Computed values

formula, symmetry, system, measured, method, V/N [A^3/atom]
SC16 gallium arsenide, "Pa-3, No. 205", +1.6% biaxial strain in the (001) plane, unstrained GaAs (F-43m): volume 22.59 Å³/atom (diffraction), PET-OMat-S (machine-learned potential), 22